First-principles data

ordered Sc$_2$S$_2$Te$_{0.5}$Se$_{0.5}$ (space group C2/m) | r2SCAN (remark: doubtful) | hole effective mass (harmonic mean over directions): 0.328 m_e
reidite (ZrSiO4) (space group I41/a), at 10 GPa | rigid-ion Morse (force field) | volume per atom: 9.6 Å³/atom; vs lab value: ZrSiO4 (I41/a) at ambient pressure: volume = 10.09 Å³/atom (diffraction)
ordered Cd$_{1.5}$Zn$_{0.5}$CuO$_3$ (space group C2) | vdW-DF2 | mean density of states in a window of roughly ±0.4 eV centred on E$_F$: 0.494 states/eV per atom | spin polarisation near the Fermi level: -30.76 % | maximum local spin moment: 0.486 μB
SiSTe (space group R$\bar{3}$m), -0.75% biaxial strain in the (0001) plane | rVV10 (remark: without LO-TO splitting) | top zone-centre optical mode: 403 cm⁻¹
Na$_2$TiO$_3$ (space group Imm2) | PBEsol (remark: without LO-TO splitting) | top zone-centre optical mode: 785 cm⁻¹
Mg$_3$Y$_6$Al$_2$In (space group Immm), +3% shear strain between [010] and [001] | PBEsol | lowest q = 0 optical phonon frequency ν$_{opt}$ (minus sign if imaginary): 49.88 cm⁻¹
YSc5AlN7 (space group R3m), -3% uniaxial strain along [1-100] | r2SCANh | theoretical energy gap: 0.92 eV
ordered In$_{0.5}$Al$_{0.25}$Ga$_{0.25}$Se (space group C2) | MACE-MPA-0 (machine-learned potential) | lowest q = 0 optical phonon frequency ν$_{opt}$ (minus sign if imaginary): 30.17 cm⁻¹
BaPbBiTaO$_6$ (space group Cm) | GW (G0W0@HSE06) | theoretical energy gap: 3.19 eV
K$_2$MnCl$_4$Br$_2$ (space group I4/mmm), +1.2% biaxial strain in the (001) plane | PBEsol | maximum local spin moment: 2.824 μB | energy difference ΔE with respect to the unstrained lattice: 0.468 meV/atom | ⟨σ$_∥$⟩ (tension positive): 0.232 GPa
WAgNi$_4$ (space group F$\bar{4}$3m) | HSE06 | volume per atom: 12.0 Å³/atom
Rb$_6$Cl$_2$IBr$_3$ (space group C2) | HSE06 | theoretical energy gap: 5.18 eV